Calculated properties

[rev-vdW-DF2] Sn₂PtS₆ (tin platinum sulfide) [P3̄m1, #164]: calculated electronic band gap = 0.44 eV
[hybrid DFT (HSE06)] CsCl₂ (cesium chloride) [I4/mmm, #139], -1% [100] uniaxial strain: calculated electronic band gap = 3.36 eV
[DD-RSH-CAM] K4Cu4SeS3 [Imm2], +1.2% biaxial strain in the (010) plane: calculated electronic band gap = 2.09 eV
[hybrid DFT (HSE06)] Nb-Mo-Pt compound Nb₂MoPt [Fm3̄m, #225]: calculated electronic band gap = 0.00 eV
[hybrid DFT (HSE06)] Cd₂SnO₄ (cadmium tin oxide) [Pbam, #55]: calculated electronic band gap = 2.09 eV
[SCAN] La-Ir-In compound LaIrIn₂ [Cmcm, #63]: calculated electronic band gap = 0.00 eV
[HSE06+D3(BJ)] ordered In₀.₇₅Ga₀.₂₅Se₀.₅S₀.₅ [Cm, #8]: calculated electronic band gap = 1.90 eV
[DFT (PBEsol)] Hf4C2SbP [P-6m2]: calculated electronic band gap = 0.00 eV
[WC] Ba2Cu2HfSe4S [Cm] (remark: doubtful: the gap is so narrow that the bands may be crossed or inverted): calculated electronic band gap = 0.05 eV
[hybrid DFT (HSE06)] CuCdGaS₃ (copper cadmium gallium sulfide) [Cm, #8], (001) biaxial strain, ε = +3%: calculated electronic band gap = 1.34 eV
[AM05] ordered Sn₀.₂₅Ge₀.₅Si₀.₂₅Te₂ [P4̄, #81]: calculated electronic band gap = 0.20 eV
[hybrid DFT (HSE06)] Ti-Ni-Ga compound TiNiGa [P6̄2m, #189], (101̄0) biaxial strain, ε = -1%: calculated electronic band gap = 0.00 eV
[hybrid DFT (HSE06)] LaAuTe₂ (lanthanum gold telluride) [Pnnm, #58]: calculated electronic band gap = 2.00 eV
[DFT (PBEsol)] YTaN2O [Pmc21], on the lattice of LaTaN2O: calculated electronic band gap = 1.22 eV [experimental value: unstrained YTaN2O (alloy, Pnma): band gap = 2.1 eV (diffuse reflectance)]
[DD-RSH-CAM] Cs₄AuCuAs₂ (cesium gold copper arsenide) [C2/m, #12]: calculated electronic band gap = 2.00 eV
[hybrid DFT (HSE06)] Si [Cmmm, #65]: calculated electronic band gap = 0.00 eV [experimental value: Si (Fd-3m): band gap = 1.17 eV (indirect)]